First-principles data

Q: What does AM05 give for PtAg3Cu4 (Pmm2)?
A: The density of states within about 0.2 eV of the Fermi energy is 0.246 states/eV per atom.

Q: What does DFT-HSE06 give for Al4BP5 (I-4m2)?
A: The enthalpy of formation is -0.52 eV atom⁻¹.

Q: What does MACE-MPA-0 (machine-learned potential) give for Y3Co7Au2 (R-3m)?
A: The softest optical mode frequency at q = 0 (negative if unstable) is 33.93 1/cm.

Q: What does PET-MAD-S 1.6 (machine-learned potential) give for Hf4Co2Cu (R-3m) (+2.4% uniaxial strain along [0001])?
A: The V/N is 17.4 Å3/atom.

Task: estimate the mBEEF result for Ti5Ga2N3 (R-3m).
Answer: density of states within about 0.2 eV of the Fermi energy 0.505 states/eV per atom

Q: What does PBEsol+DMFT give for Mn3Co4Al (Cmmm) ((001) plane strained biaxially by +2.25%)?
A: The largest lasting magnetic moment of any d shell in the paramagnetic regime is 3.209 Bohr magnetons and the maximum instantaneous local moment of a d shell is 3.442 Bohr magnetons.

Task: estimate the DFT-PBEsol result for FeInF6 (R-3m) (remark: not the ground state).
Answer: magnetic moment per atom 0.62 μ_B/atom

Task: estimate the DFT-r2SCAN result for In4GeSb2Se (I-42m).
Answer: V/N 32.5 Å3/atom

Q: What does DFT-PBEsol give for Ti10Si6C (P-31m)?
A: The density of states within about 0.4 eV of the Fermi energy is 0.694 states/eV per atom.

Task: estimate the GFN1-xTB (tight binding) result for Nb2Se (P4/nmm) ((001) plane strained biaxially by -1%) (remark: doubtful: it relaxed to a cell whose proportions differ from the given one's by over 8%).
Answer: V/N 17.2 Å3/atom
Experimentally, unstrained Nb2Se (C2/m) has a volume of 18.51 Å³/atom (diffraction).

Task: estimate the DFT-r2SCAN result for SiAl2C (R-3m).
Answer: enthalpy of formation 0.08 eV atom⁻¹

Task: estimate the DFT (LDA) result for SiC (P-4m2).
Answer: V/N 10.4 Å3/atom
When SiC (R3m) is measured, the volume is 10.34 Å³/atom (diffraction).